DFT results

According to vdW-DF3-opt2, B3Cr5 (I4/mcm) has a spin moment of Cr of 0.00 μB.
According to BLYP, CrCl3 (C2/m) (remark: it relaxed far from the starting structure) has a spin moment of Cr of 2.69 μB. In the lab, CrCl3 (R-3) shows an ordered moment of 2.86 μB (single crystal, for Cr, 5.5 K, single-crystal neutron diffraction).
According to BEEF-vdW, chromium gallium carbide (P63/mmc) has a spin moment of Cr of 0.88 μB.
According to HSE06 hybrid DFT, C15 Cr2Zr (Fd-3m) has a spin moment of Cr of 3.43 μB.
At the rVV10 level, Cr5Ge3 (I4/mcm) shows a spin moment of Cr of 1.12 μB.
According to PBE+U, alpha-chromium sesquioxide has a spin moment of Cr of 2.43 μB. When it is measured, the ordered moment is 2.76 μB (corundum, for Cr, extrapolated to 0 K).
At the DFT-LDA level, chromic bromide (R-3) shows a spin moment of Cr of 2.68 μB. Experiment gives it an ordered moment of 2.83 μB (rhombohedral BiI3 type, for Cr, polarized neutron diffraction).
According to vdW-DF2, yttrium chromate(V) (I41/amd) has a spin moment of Cr of 0.76 μB.
At the OFR2 level, CrAs (Pnma) shows a spin moment of Cr of 2.31 μB and a spin moment of As of 0.01 μB. In the lab, it shows an ordered moment of 1.7 μB (MnP type, for Cr, double-helical magnetic order).
At the LAK level, spinel zinc thiochromite (Fd-3m) shows a spin moment of Cr of 2.81 μB.
At the r2SCAN+U level, magnesiochromite (magnesium chromite) shows a spin moment of Cr of 2.44 μB. When MgCr2O4 (Fd-3m) is measured, the ordered moment is 2.63 μB (for Cr, 4.2 K).
At the r2SCAN+D3 level, A15 Cr3Ga shows a spin moment of Cr of 2.89 μB.
At the HSEsol level, Cr2O8Sr3 (R-3m) shows a spin moment of Cr of 0.74 μB.
At the BLYP level, Sc3CrO6 (R-3) shows a spin moment of Cr of 2.41 μB.
According to MS2, CrCl2 (Pnnm) has a spin moment of Cr of 3.36 μB. Measurements on it find an ordered moment of 3.86 μB (distorted rutile, for Cr).
According to AM05, Cr2K3P3S12 (P21/c) (remark: it relaxed far from the starting structure) has a spin moment of Cr of 2.57 μB.